DFT results

Sn3GeSi2N8 [Pm], (001)-plane biaxial strain: -2.4% by PBE+D3 => effective mass of electrons 0.25 m₀
Ge4SSe2Te [Pm], +4.5% [010] uniaxial strain by GLLB-SC => effective mass of electrons 0.23 m₀
PbGeSiO6 [P2] by DFT (PBE) => effective mass of electrons 0.65 m₀
BaSrZr2O6 [Imm2] by DFT (PBE) (remark: doubtful: the cell may not be fully relaxed) => effective mass of electrons 0.53 m₀
Zn2InGaO5 [P63/mmc] by DFT (PBEsol) => effective mass of electrons 0.19 m₀ [measured: electron mass 0.2 m_e (Seebeck coefficient against carrier density)]
Ba4HfZrPb2O12 [P4/mmm] by DFT (PBE) (remark: doubtful: the gap is so narrow that the bands may be inverted) => effective mass of electrons 0.18 m₀
Na6PbWO8 [P2] by AM05 => effective mass of electrons 0.69 m₀
ScInN2 [R-3m] by DFT (PBE) (remark: doubtful) => effective mass of electrons 0.21 m₀
SnSi2O6 [C222] by mBJ => effective mass of electrons 0.87 m₀
CdHgZnTe3 [Imm2], (001)-plane biaxial strain: +3% by DFT (PBEsol) (remark: doubtful: the gap is so narrow that the bands may be inverted) => effective mass of electrons 0.02 m₀
Sc2O3 [R3m], -1.2% [11-20] uniaxial strain by DFT (r2SCAN) (remark: doubtful) => effective mass of electrons 0.85 m₀
LiOH [P4/nmm], (001) biaxial strain, ε∥ = +2%, ε⊥ = 0 by DFT (LDA) => effective mass of electrons 0.66 m₀
NaAuBr2 [R-3m] by DFT (PBEsol) => effective mass of electrons 0.24 m₀
Na3LiS4 [P-3m1], (0001)-plane biaxial strain: -2.4% by vdW-DF-cx => effective mass of electrons 0.54 m₀
YSc3Ga3N7 [R3m] by DFT (PBEsol) => effective mass of electrons 0.37 m₀
Rb3Na2Br5 [I4/mmm], (001) biaxial strain, ε∥ = +4.5%, ε⊥ = 0 by DFT (PBE) => effective mass of electrons 0.41 m₀